Simulation summary

| Crystal | Symmetry | Case | Functional | Volume [Å³ per atom] | measured |
|---|---|---|---|---|---|
| PbSnS2 | Cm | - | GGA-PBE | 26.2 | - |
| EuGe2-type BaSi2 | - | at 4 GPa | PET-OMAD-S (machine-learned potential) | 22.9 | BaSi2 (P-3m1) at ambient pressure: volume 25.20 Å³/atom (diffraction) |
| Ta2LiKO6 | No. 146 | +1.2% biaxial strain in the (0001) plane | CHGNet 0.3.0 (machine-learned potential) | 13.1 | - |
| Co2Si | No. 225 | spins alternating (111) planes | GGA-PBE | 12.2 | Co2Si (Pnma): volume 10.89 Å³/atom (diffraction) |
| pyrochlore-type Zr2La2O7 | - | -3% uniaxial strain along [110] | GGA-PBEsol | 13.9 | unstrained Zr2La2O7 (Fd-3m): volume 14.35 Å³/atom (diffraction) |
| In3Ni2 | No. 164 | at 16 GPa | PET-OMAD-S (machine-learned potential) | 15.5 | In3Ni2 (P-3m1) at ambient pressure: volume 17.65 Å³/atom (diffraction) |
| NiGe2 | No. 64 | - | DFT-LDA | 14.5 | - |
| AgYTe2 | No. 113 | - | PET-OMat-S (machine-learned potential) | 29.9 | - |
| MgAg2In | Fm-3m | - | PBE+D3 | 19.4 | - |
| CdHgSeTe | No. 25 | -1.5% biaxial strain in the (010) plane | DFT-LDA | 30.3 | - |
| rock salt LaN | No. 225 | - | GGA-PBE | 18.7 | volume 18.30 Å³/atom (diffraction) |
| Ti2ZnSn | Pmmm | at 6 GPa | PET-OMat-S (machine-learned potential) | 16.6 | - |
| Zr5Hf2CN6 | No. 8 | -1.2% biaxial strain in the (001) plane | PET-OMat-S (machine-learned potential) | 12.0 | - |
| ZnTe | No. 186 | +2% biaxial strain in the (0001) plane | Stillinger-Weber (force field) | 29.0 | unstrained ZnTe (F-43m): volume 28.08 Å³/atom (diffraction) |
| BiNiTm | No. 216 | - | PET-OMat-S (machine-learned potential) | 22.1 | - |
| Nb7V | P2/m | +0.8% uniaxial strain along [010] | GGA-PBEsol | 17.0 | - |